Computed values

Q: What does HSE give for the (11-20) face of In<sub>4</sub>N<sub>3</sub>As (P3m1) (7.3 Å film)?
A: The computed energy gap is 0.68 eV.

Task: estimate the LDA result for rubidium silver bismuth chloride (I4/m).
Answer: hole effective mass m<sub>h</sub>* harmonically averaged over directions 0.558 m0

Task: estimate the r²SCAN+D4 result for the (100) face of bismuth oxyselenide (C2/c) (4.1 Å film).
Answer: surface energy γ 0.32 J m⁻²

Q: What does r²SCAN give for Cr substituting for Ge in Ga2GeO5 (Pnnm) (1 in 4) (remark: doubtful)?
A: The substitutional energy is -0.44 eV.

Task: estimate the GGA-PBEsol result for a manganese-for-vanadium substitution in WV<sub>2</sub> (Fd-3m) (1 in 16).
Answer: mean density of states in a window of roughly ±0.4 eV centred on E<sub>F</sub> 0.823 states/eV per atom

Task: estimate the HSE result for the (10-11) face of Ag<sub>2</sub>PtMg<sub>6</sub> (P-3m1) (11.0 Å film).
Answer: mean density of states in a window of roughly ±0.2 eV centred on E<sub>F</sub> 0.365 states/eV per atom

Task: estimate the r²SCAN result for a sheet of Zr2Sn3S5Se5 (Cm) (1 layer).
Answer: VBM depth below vacuum 6.34 eV

Task: estimate the GGA-PBEsol result for NaICl2 (P63/mmc).
Answer: hole effective mass m<sub>h</sub>* harmonically averaged over directions 1.238 m0, C<sub>11</sub> 16.26 GPa, C<sub>12</sub> 7.84 GPa, C<sub>13</sub> 13.90 GPa and C<sub>33</sub> 56.52 GPa

Task: estimate the SevenNet-0 (machine-learned potential) result for a neutral tellurium-site vacancy (4-fold site) in AgScTe<sub>2</sub> (R3m) (28-atom cell, from the pure elements).
Answer: formation energy 2.26 eV

Q: What does vdW-DF3-opt1 give for the (110) surface of V3Ru2 (P4/mmm) (6.3 Å film)?
A: The electron work function is 4.87 eV.

Task: estimate the GGA-PBEsol result for AlIrFeNb (F-43m).
Answer: mean density of states in a window of roughly ±0.2 eV centred on E<sub>F</sub> 0.498 states/eV per atom, avg. Fermi velocity v<sub>F</sub> 2.888 10⁵ m/s, spin polarization near E<sub>F</sub> 86.99 %, Hill-averaged shear modulus G<sub>H</sub> 66.25 GPa, isotropic Young's modulus in the Voigt–Reuss–Hill (VRH) scheme 181.6 GPa and C<sub>11</sub> 276.4 GPa

Q: What does r²SCAN give for a neutral silver-on-magnesium antisite (site 2 of 3) in Ag<sub>4</sub>LaMg<sub>5</sub> (P4/mmm) (40-atom cell, from the pure elements)?
A: The formation energy is 0.08 eV.

Task: estimate the HSE result for PbSbO<sub>2</sub>I (P2<sub>1</sub>/m).
Answer: computed energy gap 3.01 eV
Measurements on PbSbO2I (alloy, I4/mmm) find a band gap of 2.48 eV (UV/Vis diffuse reflectance).

Task: estimate the HSE12s result for a (100) film of CaVO3 (about 8 Å thick).
Answer: maximum local spin moment 0.898 Bohr magnetons

Q: What does GGA-PBEsol give for a (110) surface slab of V<sub>2</sub>Ti (about 9 Å thick, with Sc for the outermost Ti)?
A: The avg. NN distance r<sub>NN</sub> is 2.434 angstrom, the out-of-plane distance between the outermost atoms is 7.232 angstrom and the minimum distance d<sub>min</sub> from a substitution site to any atom in the rest of the slab is 2.817 angstrom.

Q: What does r²SCAN give for B2Al8P2Sb7As (Pm)?
A: The E<sub>f</sub> is -0.14 eV/atom.

Q: What does HISS give for the (010) surface of Pb2Sn2SeTe3 (C2/m) (8.9 Å film) (remark: doubtful: it includes the strain energy of another functional's geometry)?
A: The surface energy γ is 0.19 J m⁻².

Q: What does HISS give for CdZn2Se3 (Cc)?
A: The computed energy gap is 2.38 eV.

Task: estimate the LDA result for a neutral hafnium-site vacancy (site 1 of 2) in MoHf<sub>4</sub>C<sub>3</sub>N<sub>2</sub> (R-3m) (30-atom cell).
Answer: mean density of states in a window of roughly ±0.4 eV centred on E<sub>F</sub> 0.234 states/eV per atom

Task: estimate the PET-MAD-S 1.6 (machine-learned potential) result for a neutral hafnium-on-niobium antisite (site 2 of 3) in AlNb<sub>6</sub>HfC<sub>4</sub> (P-6m2) (48-atom cell, from the pure elements).
Answer: formation energy -0.46 eV

Task: estimate the DSH result for Lu2TiO5 (P21/m).
Answer: computed largest spacing between adjacent energy levels near the Fermi level 6.492 eV and computed HOMO-LUMO gap 6.492 eV

Task: estimate the GGA-PBEsol result for a neutral aluminum-site vacancy in Al<sub>6</sub>CuPdBa<sub>2</sub> (R-3m) (40-atom cell, from the pure elements).
Answer: formation energy 1.13 eV

Task: estimate the r²SCAN result for Hf<sub>6</sub>CN<sub>5</sub> (Cmmm).
Answer: a 4.541 angstrom, lattice parameter b 13.66 angstrom, unit-cell edge length c 4.541 angstrom, volumetric mass density 13.59 g/cm^3, avg. NN distance r<sub>NN</sub> 2.254 angstrom and min. internuclear distance 2.233 angstrom

Q: What does MACE-MPA-0 (machine-learned potential) give for Zr3Ti3GaBi2 (P-62m)?
A: The Hill-averaged shear modulus G<sub>H</sub> is 61.65 GPa, the isotropic Young's modulus in the Voigt–Reuss–Hill (VRH) scheme is 156.9 GPa, the C<sub>11</sub> is 195.0 GPa, the C<sub>12</sub> is 88.91 GPa, the C<sub>13</sub> is 80.22 GPa and the C<sub>33</sub> is 154.5 GPa.

Q: What does r²SCAN+SOC give for ordered Hf<sub>0.375</sub>Zr<sub>0.375</sub>Ti<sub>0.25</sub>N (Cm)?
A: The mean density of states in a window of roughly ±0.4 eV centred on E<sub>F</sub> is 0.359 states/eV per atom.

Q: What does HSE give for the (100) face of IrHf<sub>2</sub>Si<sub>2</sub> (P4/mbm) (12.4 Å film) (remark: doubtful: it includes the strain energy of another functional's geometry)?
A: The surface energy γ is 2.21 J m⁻².

Task: estimate the DD-PBE0 result for Te substituting for Cl in GdBi2O4Cl (P4/mmm) (1 in 4) (remark: doubtful: the run may have ended in a false, metastable or unconverged electronic or spin state).
Answer: computed largest spacing between adjacent energy levels near the Fermi level 1.308 eV, computed HOMO-LUMO gap 0.000 eV and net spin magnetisation per cell 28 Bohr magnetons
In the lab, undoped GdBi2O4Cl (P4/mmm) shows a band gap of 2.34 eV (powder, diffuse reflectance).

Q: What does GGA-PBEsol give for a neutral Mo vacancy (next to 10 Mo and 4 Ta) in Ta2Mo5 (R-3m) (28-atom cell, Ta-rich)?
A: The formation energy is 3.53 eV.

Task: estimate the r²SCAN result for the (110) face of SnCuRhMg (F-43m) (8.9 Å film).
Answer: mean density of states in a window of roughly ±0.2 eV centred on E<sub>F</sub> 0.406 states/eV per atom

Task: estimate the SG4 result for an iron-for-platinum substitution in platinum ditelluride (P-3m1) (1 in 9) (remark: doubtful: it relaxed to a cell whose proportions differ from the given one's by over 8%).
Answer: mean density of states in a window of roughly ±0.4 eV centred on E<sub>F</sub> 0.376 states/eV per atom

Q: What does GGA-PBEsol give for a phosphorus-for-nitrogen substitution (site 1 of 2) in NbHf<sub>3</sub>Sc<sub>2</sub>N<sub>6</sub> (C2/m) (1 in 18)?
A: The mean density of states in a window of roughly ±0.4 eV centred on E<sub>F</sub> is 0.273 states/eV per atom.

Task: estimate the HSE result for Cd2Zn3SSe4 (R3m).
Answer: computed largest spacing between adjacent energy levels near the Fermi level 1.853 eV and computed HOMO-LUMO gap 1.853 eV